First-principles data

crystal	space group	functional	volume [Å3/atom]	experiment
orthorhombic Sb₂Se₃	Pnma, #62	r²SCAN+rVV10	29.8	volume 26.92 Å³/atom (diffraction)
cesium scandium tin sulfide Cs₃Sc₃SnS₈	R-3m, #166	r²SCAN+rVV10	26.9	-
Fe3Cr2Ti(PO4)6	P1	r²SCAN+U	12.0	-
TbYO2(OH)2	Pm	r²SCAN	11.1	-
C₄H₁₂BrP	P6₃mc, #186	r²SCAN+rVV10	11.3	volume 11.90 Å³/atom (295 K, diffraction)
Hf₆FeZn₅ intermetallic	Immm, #71	r²SCAN	17.4	-
terbium dysprosium yttrium nitride TbDy₂YN₄	P2/m, #10	r²SCAN	14.7	-
CrSCl	R3m, #160	r²SCAN+rVV10	19.8	-